Calculations on InGaSeTe (space group P-6m2) with MACE-MPA-0+D3(BJ) (machine-learned potential) yield a V/N of 28.9 Å3/atom.
With SevenNet-0 (machine-learned potential), we obtain for V4Co4Zn3Cu (space group I4mm) a V/N of 12.5 Å3/atom.
Calculations on Ti4NbW3Cu4 (space group Pmm2) with PBEsol yield a DOS within ~0.4 eV of EF of 0.664 states/eV per atom and an energy difference ΔE with respect to the I4mm ordered configuration of 2.040 meV per atom.
Calculations on ordered Cd0.75Zn0.25S0.5Te0.5 (space group R3m) (+1% biaxial strain in the (0001) plane) with HSE06 yield a strain perpendicular to the (0001) plane of -0.719 %.
Calculations on Pt2Pb3 (space group P-3m1) with LDA yield a lowest optical phonon frequency at Γ (imaginary shown as negative) of 43.47 cm^-1.
With SOGGA, we obtain for Mo2IrPt5 (space group Amm2) (+2% biaxial strain in the (001) plane) a V/N of 15.1 Å3/atom.
Calculations on Ga2B2P3Sb (space group R3m) with LDA yield a calculated direct band gap of 0.625 eV.
Calculations on TiCoSn (space group P-62m) with PBEsol yield a V/N of 15.3 Å3/atom. Experimentally, TiCoSn (F-43m) has a volume of 17.97 Å³/atom (diffraction).
With AM05, we obtain for Mg5RhAg (space group P4/mmm) an E_form of -0.15 eV per atom.
Calculations on MgCdZn4Te6 (space group P3m1) with RS-DDH yield a calculated direct band gap of 1.859 eV.
With PBEsol, we obtain for NaCuSe (space group P63/mmc) a G_VRH of 22.71 GPa, a Young's modulus (Voigt–Reuss–Hill average) of 58.10 GPa, an elastic stiffness constant C11 of 129.5 GPa, an elastic stiffness constant C12 of 62.34 GPa, an elastic stiffness constant C13 of 16.63 GPa and an elastic stiffness constant C33 of 37.88 GPa.
Calculations on HfFe2Ge (space group Fm-3m) with HSE06 (remark: doubtful) yield a CBM effective mass of 1.89 m₀.